First-principles data

[G0W0 from r²SCAN] HfGeAs2Te6 (space group Cm, No. 8), gap: G0W0, wavelength: 1064, thickness: 500: calculated G0W0 band gap to which the spectrum is shifted = 0.56 eV
[G0W0 from r²SCAN] Sc2ZnSe4 (space group Pnma, No. 62), gap: G0W0, wavelength: 589, thickness: 500: calculated G0W0 band gap to which the spectrum is shifted = 2.58 eV [experiment: Sc2ZnSe4 (Fd-3m): band gap = 1.35 eV (powder, diffuse reflectance)]
[G0W0 from r²SCAN] TiSr2GeO6 (space group Fm-3m, No. 225): calculated G0W0 band gap to which the spectrum is shifted = 4.84 eV, calculated G₀W₀ quasiparticle band gap = 4.84 eV
[G0W0 from r²SCAN] Al4CaSrSe8 (space group P422, No. 89): calculated G0W0 band gap to which the spectrum is shifted = 4.71 eV, calculated G₀W₀ quasiparticle band gap = 4.71 eV
[G0W0 from r²SCAN] LiTaMoO6 (space group P-421m): calculated G0W0 band gap to which the spectrum is shifted = 4.12 eV, calculated G₀W₀ quasiparticle band gap = 4.12 eV
[G0W0 from r²SCAN] TiBa2GeO6 (space group Fm-3m, No. 225): calculated G0W0 band gap to which the spectrum is shifted = 4.43 eV, calculated G₀W₀ quasiparticle band gap = 4.43 eV
[G0W0 from r²SCAN] ZrInCl4F (space group C2/m, No. 12), gap: G0W0, wavelength: 230, thickness: 500: calculated G0W0 band gap to which the spectrum is shifted = 4.63 eV
[G0W0 from r²SCAN] Ba3SrTa2O9 (space group P63/m), gap: G0W0, wavelength: 233, thickness: 500: calculated G0W0 band gap to which the spectrum is shifted = 6.40 eV
[G0W0 from r²SCAN] Sc2Ba3O5Te (space group P4/mmm, No. 123): calculated G0W0 band gap to which the spectrum is shifted = 3.46 eV, calculated G₀W₀ quasiparticle band gap = 3.46 eV
[G0W0 from r²SCAN] Na3Hg6Sn4F23 (space group P1), gap: G0W0, wavelength: 589, thickness: 500: calculated G0W0 band gap to which the spectrum is shifted = 4.48 eV
[G0W0 from r²SCAN] Ba5H2O2I4 (space group Cmcm, No. 63), gap: G0W0, wavelength: 355, thickness: 500: calculated G0W0 band gap to which the spectrum is shifted = 5.66 eV
[G0W0 from r²SCAN] LaLi3Sb2 (space group P-3m1, No. 164): calculated G0W0 band gap to which the spectrum is shifted = 0.38 eV, calculated G₀W₀ quasiparticle band gap = 0.38 eV